First-principles data

## Nb₂Y₃La₃O₁₄ (Pm)
PBE results
remark: doubtful
m_e*: 1.48 m₀

## ReMo₂TiS₈ (Pmm2), Se_S (next to 2 Mo and 1 Ti), 1 out of 16
r2SCAN+SOC results
electronic density of states near the Fermi level (within about 0.4 eV): 0.394 states/eV per atom

## MgCdS2 (P4/mmm)
r²SCAN results
remark: doubtful: it includes the strain energy of another functional's geometry
ΔH_f: -1.16 eV per atom

## ZrLa₂BaO₆ (P2₁/c), (001) face, 6.0 Å thick layer
HSE06@PBE results
theoretical electronic band gap: 4.25 eV

## L12 Ni3Pd (Pm-3m), neutral O interstitial, 32-atom cell
PBE results
remark: doubtful
net μ_spin per cell: 19.12 Bohr magnetons

## corundum-type In₂O₃, Si_In, 1 out of 12
PBE results
substitution energy E_sub: -1.24 eV

## 2H-MoTe₂ (P6₃/mmc), isolated sheet, 2 layers thick
vdW-DF-cx results
E_vac − E_CBM: 3.93 eV
measured: MoTe2 (P63/mmc): electron affinity = 4.14 eV (film, 5.6 nm, UPS valence edge combined with the Tauc gap)

## AlGa₂PAs₂ (P3m1)
PBEsol results
remark: without LO-TO splitting
highest Γ-point phonon frequency: 411 cm⁻¹

## ordered In₀.₅Al₀.₂₅Ga₀.₂₅P₀.₅As₀.₅ (Fmm2)
PET-OMAD-S+D3(BJ) (machine-learned potential) results
VRH shear modulus G: 31.54 GPa
Hill-averaged Young's modulus: 82.35 GPa
energy of mixing ΔE_mix (reference states: InGaPAs and InAlPAs, both in space group Pmm2): 1.055 meV/atom
Poisson's ratio ν_H in the Hill approximation: 0.305
calculated Vickers hardness (empirical relation): 4.763 GPa
speed of sound (longitudinal, polycrystalline): 4.848 km/s

## rutile TiO2 (P42/mnm), neutral Ti vacancy, 24-atom cell
PBE results
net μ_spin per cell: 4.001 Bohr magnetons
maximum atom-resolved spin moment: 0.761 Bohr magnetons

## layered CoLiO₂, (11-20) face, 5.7 Å thick layer
PBE results
mean nearest-neighbor separation: 1.886 Å
film thickness measured between the outermost atomic centers: 4.141 Å
smallest interatomic separation: 1.858 Å

## AlCl₃ (C2/m), isolated sheet, 3 layers thick
r2SCAN+rVV10 results
theoretical smallest valence-to-conduction band gap at the same k-point: 5.957 eV

## InAlPAs (R3m), (11-20) surface, 4.1 Å film
r2SCAN+rVV10 results
ionization energy: 5.80 eV

## VLi₃S₄ (P-43m)
PET-OMAD-S (machine-learned potential) results
cell volume per atom: 25.6 Å^3/atom

## MoSnS₄ (P-6m2), neutral V_Mo, 24-atom host supercell, chemical potentials taken from the elemental phases
MACE-MPA-0 (machine-learned potential) results
remark: doubtful: it includes the strain energy of another functional's geometry
defect formation energy: 4.89 eV

## rock salt CaTe, (110) face, 6.7 Å thick layer
HSE06 results
E_vac − E_CBM: 2.67 eV
measured: CaTe (Fm-3m): electron affinity = 3.53 eV (temperature dependence of conductivity and thermionic emission)

## D0a Ni₃Mo, (100) face, 8.5 Å thick layer
WC results
remark: doubtful: it includes the strain energy of another functional's geometry
surface energy σ: 2.56 J/m²

## fcc Pd, Ag_Pd, 1 out of 27
WC results
remark: doubtful
electronic density of states near the Fermi level (within about 0.4 eV): 1.569 states/eV per atom

## ordered AlP₀.₅As₀.₅ (R3m), (11-20) face, 11.8 Å thick layer
HSE06 results
E_vac − E_CBM: 4.22 eV

## SnC₇ (P-43m), Al_Sn, 1 out of 4
r²SCAN results
remark: doubtful
substitution energy E_sub: -4.45 eV

## AlIrCu (Pmmm), neutral Cᵢ, 24-atom host supercell, chemical potentials taken from the elemental phases
PBE results
remark: doubtful: it includes the strain energy of another functional's geometry
defect formation energy: 1.53 eV

## Al₃GaIn₂As₆ (C2/m), (100) face, 20.4 Å thick layer
vdW-DF results
work function Φ: 4.33 eV

## FeCu₂GeS₄ (Fmm2), In_Fe, 1 out of 4
PBE results
substitution energy E_sub: 0.03 eV

## CrAgSe₂ (R3m), (11-20) face, 3.8 Å thick layer
PET-OMat-S (machine-learned potential) results
surface energy σ: 0.28 J/m²